Computed values

compound & symmetry & case & lab value & theory & result \\
\hline
Al$_{2}$O$_{3}$ (alumina) & R3m & +0.8% strain applied along the [0001] axis & unstrained Al2O3 (R-3c): volume 8.49 Å³/atom (diffraction) & rigid-ion Morse (force field) & volume 8.8 Å³ per atom \\
Al$_{2}$MgN$_{2}$ & R$\bar{3}$m & - & - & MACE-MPA-0 (machine-learned potential) & bulk modulus 157 GPa \\
InSb (indium antimonide) & F$\bar{4}$3m & at the lattice parameters of GaSb & - & GGA-PBE & mean distance to the nearest neighbour 2.691 Å; mean distance from the In site to its 4 nearest neighbours 2.691 Å \\
Ru$_{2}$SnPb$_{3}$O$_{9}$ & P4/mmm & +1% (100) biaxial strain & - & GGA-PBEsol & lattice constant c 12.08 Å; density 9.391 g/cm³; mean distance to the nearest neighbour 2.139 Å; shortest distance from Sn to its first shell of neighbours 1.977 Å; longest distance from Sn to its first shell of neighbours 2.106 Å; strain normal to the (100) plane -0.724 % \\
B$_{2}$NP & P3m1 & - & - & r2SCAN+D3(BJ) & lattice constant a 2.815 Å; lattice constant c 19.26 Å; density 2.510 g/cm³; mean distance to the nearest neighbour 1.692 Å \\
AlBN$_{2}$ & R3m & - & - & HSE & calculated band gap 4.39 eV \\
ordered CoGe$_{0.5}$Si$_{0.5}$ & P2$_{1}$ & - & - & GGA-PBE & lattice constant a 4.528 Å; lattice constant b 4.531 Å; lattice constant c 4.544 Å; density 7.786 g/cm³; mean distance to the nearest neighbour 2.340 Å; β of the conventional cell 90.63 ° \\
B2 TaRu & Pm-3m & - & - & GGA-PBE & density of states within about 0.2 eV of the Fermi level 1.511 states/eV per atom; mean Fermi velocity 3.269 10⁵ m/s \\
ordered GaTe$_{0.25}$Se$_{0.75}$ & P3m1 & - & - & PBE+D3(BJ) & hole mass (harmonic mean over directions) 0.150 m_e \\
In5Al2P5Sb2 & R3m & on the lattice of In5Al2As5Sb2 & - & GGA-PBEsol & calculated band gap 0.00 eV \\
zinc gallate spinel & - & +2.4% strain applied along the [111] axis & - & HSE06@PBE & calculated smallest direct gap 4.255 eV \\
ordered W$_{0.5}$Mo$_{0.5}$Se$_{2}$ & - & 2D sheet, in-plane uniaxial ε = +0.75%, ⊥ shortest lattice translation & - & GGA-PBE & transverse strain in the plane -0.150 % \\
PbSi$_{2}$CGe$_{2}$ & P3m1 & - & - & GGA-PBEsol & density of states within about 0.2 eV of the Fermi level 0.288 states/eV per atom \\
TiMoS4 & P-6m2 & +3% biaxial strain in the (0001) plane & - & r2SCAN+D3(BJ) & volume 19.3 Å³ per atom \\
4H-silicon carbide & P6$_{3}$mc & -3% (0001) biaxial strain & unstrained SiC (3C, F-43m): smallest direct gap 6.0 eV (298 K) & GW (G0W0 from PBEsol) & calculated smallest direct gap 4.145 eV \\
ordered PbHf$_{0.5}$Ti$_{0.5}$O$_{3}$ & Amm2 & - & - & GGA-PBEsol & density 9.247 g/cm³; mean distance to the nearest neighbour 2.041 Å; lattice constant a 4.018 Å; lattice constant b 7.986 Å; lattice constant c 8.246 Å \\